DFT results

1. rock-salt NaCl in Fm-3m: HSEsol theoretical band-gap energy 6.4 eV [experiment: band gap = 9.0 eV]
2. TaAlSn in Imma: r²SCAN E<sub>f</sub> 0.1 eV per atom
3. AgCd in #141: r2SCAN+SOC volume per atom 19 Å^3/atom [experiment: AgCd (Pm-3m): volume = 18.46 Å³/atom (diffraction)]
4. BeHg<sub>3</sub>SeTe<sub>3</sub> in #25: GGA-PBEsol shear modulus (VRH average) 17.61 GPa, isotropic Young's modulus in the Voigt–Reuss–Hill (VRH) scheme 47.02 GPa, Hill-averaged Poisson ratio 0.335, v<sub>L</sub> (polycrystal) 3.070 km/s, transverse elastic wave velocity in the polycrystal 1.529 km/s, Debye temperature from elastic constants 165.2 K
5. chalcopyrite copper indium selenide in #122: r²SCAN lattice parameter a 5.805 Å, length of lattice vector c 11.67 Å, density ρ 5.679 g/cm^3, average nearest-neighbor distance ⟨d<sub>NN</sub>⟩ 2.473 Å, mean bond length at the In site for 4-fold coordination 2.621 Å [experiment: a = 5.782 Å (chalcopyrite), density = 5.75 g/cm³]
6. AsMnSr in #129: HSE06+D3(BJ) (remark: not the ground state; doubtful: it relaxed to a cell whose proportions differ from the given one's by over 8%) compression modulus 48 GPa
7. TiW<sub>3</sub> in #71: r²SCAN volume per atom 16 Å^3/atom
8. W3Mo3Al2 in R32: HSE06 volume per atom 15 Å^3/atom
9. B<sub>2</sub>NRh<sub>2</sub>Sr in #139: GGA-PBEsol E<sub>f</sub> -0.8 eV per atom
10. AlGaZr in #51: r2SCAN+SOC theoretical band-gap energy 0.0 eV
11. rock-salt magnesium monoxide, +2% uniaxial strain along [001]: LDA volume per atom 9 Å^3/atom [experiment: unstrained MgO (Fm-3m): volume = 9.34 Å³/atom (diffraction)]
12. half-Heusler lithium zinc arsenide in #216: TPSS volume per atom 17 Å^3/atom
13. Al<sub>3</sub>Nb<sub>5</sub> in #65, on the lattice of Nb5In3: GGA-PBEsol average DOS within approximately ±0.2 eV of the Fermi level 0.719 states/eV per atom
14. Ga<sub>3</sub>InSe<sub>4</sub>Te<sub>2</sub> in #8: LDA volume per atom 27 Å^3/atom
15. Ge<sub>2</sub>Y in #191, on the lattice of YSi2: r²SCAN lowest optical phonon frequency at Γ (imaginary shown as negative) -87.07 cm-1
16. CaCl<sub>2</sub>Cs<sub>2</sub>I<sub>2</sub> in #139: DD-RSH-CAM theoretical band-gap energy 6.8 eV
17. Co<sub>2</sub>Ta<sub>3</sub>W in #42, -0.75% biaxial strain in the (001) plane: r²SCAN (remark: without LO-TO splitting) ω<sub>max</sub>(Γ) 361 cm-1
18. AlHf<sub>4</sub>Pd in #97: GGA-PBEsol (remark: without LO-TO splitting) ω<sub>max</sub>(Γ) 363 cm-1
19. HfMgPd<sub>2</sub> in #194: GAM average DOS within approximately ±0.2 eV of the Fermi level 0.661 states/eV per atom
20. Na<sub>2</sub>Rb<sub>2</sub>Se<sub>4</sub>Ti in #21: PET-MAD-S 1.6 (machine-learned potential) E<sub>f</sub> -1.4 eV per atom
21. Freon 12 (CCl<sub>2</sub>F<sub>2</sub>) in #43: HSE06+D3(BJ) lowest optical phonon frequency at Γ (imaginary shown as negative) 23.76 cm-1
22. CuLaSr in #63: MACE-MPA-0 (machine-learned potential) (remark: doubtful: it relaxed to a cell whose proportions differ from the given one's by over 8%) E<sub>f</sub> -0.1 eV per atom
23. tetragonal Ba2HFI2 in P-4m2, #115, +0.8% axial strain in the [110] direction: PET-MAD-S 1.6 (machine-learned potential) volume per atom 29 Å^3/atom
24. diindium trioxide (In<sub>2</sub>O<sub>3</sub>) in #60: HSE06 (remark: without LO-TO splitting) ω<sub>max</sub>(Γ) 627 cm-1 [experiment: In2O3 (cubic bixbyite, Ia-3): highest zone-centre phonon = 636.2 cm⁻¹ (single crystal, 10 K, Raman spectroscopy)]